Computed values

| Compound | Symmetry | System | Theory | Remark | Calculated smallest direct gap [eV] | expt. |
|---|---|---|---|---|---|---|
| O2Zr | - | (010) thin film, slab thickness of about 8 Å | HSE06@PBE | - | 3.566 | - |
| rhombohedral Sb2Se2Te | R-3m | nanosheet, 2 ML | HSE03 | - | 0.667 | - |
| SnSi3 | C2/m | (110) surface, 11.6 Å film, hydrogen-capped | PBE | - | 1.867 | - |
| paraguanajuatite (Bi2Se3) | - | nanosheet, 3 ML | r2SCAN | - | 0.718 | Bi2Se3 (tetradymite-type layered, R-3m): optical gap = 0.52 eV (few layers, film, 6 layers, optical absorption) |
| monoclinic GaIn5SSe5 | Cm | nanosheet, 2 ML | LDA | - | 1.051 | - |
| monoclinic Al2N5Sc2Y | C2/m | (100) surface plane, d_slab = 9.2 Å | PBE | - | 0.355 | - |
| O2Si | - | (010) thin film, ~9 Å thick, outermost O replaced by Se | PBE | - | 0.667 | - |
| monoclinic ordered Hg0.25Zn0.75S | Cm | (010) surface plane, d_slab = 5.8 Å | PBEsol+D3(BJ) | - | 2.166 | - |
| tetragonal O2TeY2 | I4/mmm | (100) surface plane, d_slab = 3.9 Å | LDA | - | 1.180 | - |
| monoclinic AsGaIn2Sb2 | Cm | (010) surface plane, d_slab = 4.5 Å | HSE06+D3(BJ) | - | 2.060 | - |
| tetragonal PbSe5Sn4 | I4/mmm | (110) surface plane, d_slab = 6.0 Å | r2SCAN | - | 1.062 | - |
| cubic AgLiTe | F-43m | (110) surface plane, d_slab = 11.5 Å | GLLB-SC | - | 2.223 | - |
| In2GaP2As | Imm2 | - | r2SCAN | - | 1.194 | - |
| tetragonal γ-AlLiO2 | - | (001) surface plane, d_slab = 7.8 Å | revTPSS | - | 3.957 | - |
| AlGa2P2Sb | - | (11-20) thin film, thickness ≈ 8 Å, indices referred to the ordered cell, Bi substituted for the outermost Sb | HSE06@PBE | - | 1.829 | - |
| rhombohedral CSc2Se | R3m | (11-20) surface plane, d_slab = 7.6 Å | r2SCAN | - | 1.318 | - |
| Sc2GeHfO7 | Cm | (010) surface, 8.8 Å film | HSEsol | - | 5.569 | - |
| ε-GaTe | - | nanosheet, 1L | LDA | - | 2.042 | GaTe (P63/mmc): smallest direct gap = 1.45 eV (film, optical transmission) |
| vacancy-ordered double perovskite Cl6Cs2Te | - | (111) surface plane, d_slab = 6.0 Å | HSE06@PBE | - | 3.829 | - |
| GeSi2 | Imm2 | (010) surface, 17.7 Å film, hydrogen-capped | PBE+rVV10L | - | 0.811 | - |
| tetragonal MgO6Ta2 | P4_2/mnm | (100) surface plane, d_slab = 4.7 Å | LDA | - | 3.357 | MgO6Ta2 (P42/mnm): optical gap = 4.28 eV (at an unstated temperature, from the absorption edge in transmission, on a single crystal) |
| orthorhombic Sb2Se3 | Pnma | nanosheet, 2 ML | LDA | - | 0.847 | bulk Sb2Se3 (Pnma): smallest direct gap = 1.22 eV |
| T2-MgAl2C2 | P-3m1 | (10-11) surface, 7.9 Å film | HSE06@PBE | - | 2.412 | - |
| trigonal Mg2S3Sn | P-3m1 | (10-10) surface plane, d_slab = 13.1 Å | PBEsol | - | 0.897 | - |
| Li3GaAl2O6 | C2/m | (100) surface, 13.0 Å film | LDA | - | 2.432 | - |
| rhombohedral ordered PbS0.8Se0.2 | R-3m | (11-20) surface plane, d_slab = 4.2 Å | PBEsol | - | 1.698 | - |
| orthorhombic O2PbSn | Imma | nanosheet, 2 ML | SCAN | - | 1.630 | - |
| diamond cubic Si | Fd-3m | (110) surface plane, H-terminated 9.6 Å slab | HSE06 | - | 1.695 | bulk Si (Fd-3m): smallest direct gap = 3.4 eV (300 K) |
| cubic InP | F-43m | (110) surface plane, d_slab = 8.4 Å | PBE0@PBE | - | 2.502 | bulk InP (F-43m): band gap = 1.35 eV (300 K) |
| wurtzite GaAs | P63mc | (10-10) surface, 17.5 Å film | LDA | - | 0.540 | bulk GaAs (zincblende, F-43m): band gap = 1.42 eV (297 K, earlier measurement quoted from literature) |
| tetragonal InN2Y | I4_1/amd | (001) surface plane, d_slab = 7.0 Å | HSE06 | doubtful: the step to a band edge, which was taken from another method's bands, may not hold here | 0.866 | - |
| trigonal BeSe2Zn | P3m1 | (11-20) surface plane, d_slab = 7.7 Å | HSE06@PBE | - | 3.611 | - |